DFT results

orthorhombic SiSe2 in Ibam; r2SCAN+D3(BJ) (remark: doubtful: two programs disagree under rev-vdW-DF2); lattice constant b 9.673 Å; vs observed: b = 9.669 Å (structure determination, on the paper's own axes)
Ag1 Co2 Ni3 in P4/mmm, #123, +1.5% (001) biaxial strain, out-of-plane dimension fixed; r²SCAN; lowest optical phonon at the zone centre (negative if imaginary) 80.70 cm⁻¹
BiSb3Se6 in Cm; rVV10; density 5.930 g/cm³; mean distance to the nearest neighbour 2.863 Å; lattice constant a 21.05 Å; lattice constant b 4.134 Å; lattice constant c 7.174 Å; β of the conventional cell 109.9 °
TaCu2Al in P4mm; r²SCAN; volume 13.8 Å³ per atom